DFT results

When Al2GaYN4 (Pmmm) is calculated with HSE03, the calculated smallest direct gap is 3.103 eV.
We ran PBE0 on Ag3AsSe3 (R3c) (+2.25% biaxial strain in the (0001) plane) and found that its calculated electronic band gap is 1.91 eV.
We ran GGA-PBE on TaSi5C5Sn (P3) (-1.5% uniaxial strain along [11-20]) and found that its c lattice constant is 5.101 Å, its ρ is 5.600 g/cm^3, its mean NN distance is 1.991 Å, its shortest Ta–X distance (X in the first shell) is 2.496 Å, its distance from tantalum to the furthest atom in its first coordination sphere is 2.586 Å and its mean lateral strain ε_lat is 0.459 %.
We ran GGA-PBEsol on rutile NbO2 and found that its ρ is 5.930 g/cm^3, its mean NN distance is 2.011 Å, its length of lattice vector a is 4.926 Å, its c lattice constant is 2.882 Å and its average distance from the Nb site to its 6 nearest neighbors is 2.044 Å. In the lab, it shows a density of 5.9 g/cm³ (rutile type) and a = 4.84, c = 2.99 Å (rutile type, powder).
We ran vdW-DF-cx on ZnSiN2 (P3m1) (remark: without LO-TO splitting) and found that its ω_max(Γ) is 995 cm^-1.
We ran GGA-PBE on NaHZnP2O7 (P-1) (-3% uniaxial strain along [100]) and found that its E(ε) − E(0) is 2.236 meV atom⁻¹ and its uniaxial tensile stress (negative in compression) is -2.047 GPa.
When CaZn2 (P6/mmm) (+2% biaxial strain in the (0001) plane, other dimensions held) is calculated with MACE-MPA-0 (machine-learned potential), the E(ε) − E(0) is 5.821 meV atom⁻¹ and the average in-plane stress (tensile positive) is 2.043 GPa.
We ran SevenNet-0 (machine-learned potential) on SbS2F (P4_2/mmc) and found that its mean atomic volume is 28.7 Å³ per atom.
We ran GGA-PBEsol on AuSbS2 (P3m1) and found that its mean atomic volume is 25.2 Å³ per atom.
When ReV2WS8 (P-6m2) is calculated with PBE+D3(BJ), the ρ is 6.056 g/cm^3, the mean NN distance is 2.369 Å, the length of lattice vector a is 3.150 Å, the c lattice constant is 23.25 Å and the average distance from the V site to its 6 nearest neighbors is 2.342 Å.
When Cd2ZnTe3 (Imm2) (-1% biaxial strain in the (010) plane) is calculated with PET-MAD-S 1.6 (machine-learned potential), the lowest zone-center optical phonon frequency (negative if imaginary) is 37.85 cm^-1.
We ran LDA on 1T-TaS2 and found that its mean atomic volume is 17.9 Å³ per atom. Experiment gives TaS2 (Fmm2) a volume of 35.06 Å³/atom (diffraction).
We ran GGA-PBE on TaVN2 (P4/mmm) (remark: not the ground state; doubtful) and found that its near-Fermi-level density of states (DOS, window half-width ≈ 0.2 eV) is 0.714 states/eV per atom and its average Fermi velocity is 4.773 10⁵ m/s.
When CuAg2Ge (P3m1) (at 5 GPa) is calculated with vdW-DF2 (remark: doubtful: the k-mesh, or the interpolation on it, may be too coarse), the near-Fermi-level density of states (DOS, window half-width ≈ 0.2 eV) is 0.326 states/eV per atom and the average Fermi velocity is 9.490 10⁵ m/s.
When ZrSiO4 (F-43m) is calculated with MACE-MPA-0 (machine-learned potential), the mean atomic volume is 24.1 Å³ per atom. In the lab, ZrSiO4 (I41/amd) shows a volume of 10.90 Å³/atom (diffraction).
We ran GGA-PBE on NbKO3 (Pm-3m) and found that its lowest zone-center optical phonon frequency (negative if imaginary) is -235.3 cm^-1.
We ran TASK on B2SbAs (P-4m2) and found that its calculated electronic band gap is 1.13 eV.
When TaW4Ti3 (Cmmm) is calculated with GGA-PBE, the ΔH_f is 0.00 eV atom⁻¹.
When BiMn (P6_3/mmc) (-1.5% biaxial strain in the (11-20) plane) is calculated with LDA, the magnetic moment per atom is 1.47 μ_B/atom. Experiment gives BiMn (P63/mmc) a net moment of 2.05 μB/atom (at 5 K, by magnetometry, on a single crystal).
When Al2AsBi (P3m1) is calculated with PET-OMat-S (machine-learned potential), the mean atomic volume is 28.3 Å³ per atom.
We ran GGA-PBEsol on PdFe (Pm-3m) (remark: not the ground state) and found that its ρ is 9.994 g/cm^3, its mean NN distance is 2.597 Å, its length of lattice vector a is 2.999 Å and its average distance from the Pd site to its 8 nearest neighbors is 2.597 Å.
We ran GGA-PBE on ZrPbO2Se (P4/mmm) (remark: without LO-TO splitting) and found that its ω_max(Γ) is 355 cm^-1.
When Al12Sb3PAs8 (Cm) (+1.5% biaxial strain in the (001) plane) is calculated with GGA-PBE, the calculated electronic band gap is 1.17 eV.
We ran r²SCAN on In4NPAs2 (Pm) (remark: doubtful: it includes the strain energy of another functional's geometry) and found that its ΔH_f is -0.20 eV atom⁻¹.
We ran GGA-PBE on ZrSiC2 (P3m1) and found that its ρ is 4.422 g/cm^3, its mean NN distance is 1.991 Å, its length of lattice vector a is 3.342 Å, its c lattice constant is 11.13 Å and its average distance from the Zr site to its 4 nearest neighbors is 2.149 Å.
When pyrite-type RuS2 (Pa-3) (-1.5% uniaxial strain along [111]) is calculated with GGA-PBE, the mean atomic volume is 14.9 Å³ per atom. As measured, unstrained RuS2 (Pa-3) has a volume of 14.72 Å³/atom (diffraction).
When ordered Sn0.2Ge0.8S (I4/mmm) is calculated with GGA-PBE, the ΔH_f is -0.23 eV atom⁻¹.
We ran GGA-PBEsol on ordered KCl0.75Br0.25 (R-3m) (+2% biaxial strain in the (0001) plane) and found that its low-frequency dielectric constant is 5.5.
When CuNaO4 (Amm2) is calculated with GGA-PBEsol, the near-Fermi-level density of states (DOS, window half-width ≈ 0.2 eV) is 0.607 states/eV per atom.
We ran GGA-PBE on NbCr2RuCN (Pm) (+2% biaxial strain in the (001) plane) and found that its distance from chromium to the furthest atom in its first coordination sphere is 1.961 Å and its out-of-plane strain ε_⊥ for the (001) orientation is -1.369 %.
We ran GGA-PBE on anatase TiO2 (I41/amd) (+1% uniaxial strain along [110]) and found that its low-frequency dielectric constant is 64.6. When unstrained TiO2 (anatase, I41/amd) is measured, the static permittivity is 31 (298 K, at 1 MHz).
When a sheet of VCl3 (-1.2% biaxial strain in its plane) is calculated with BLYP, the magnetic moment per atom is 0.50 μ_B/atom.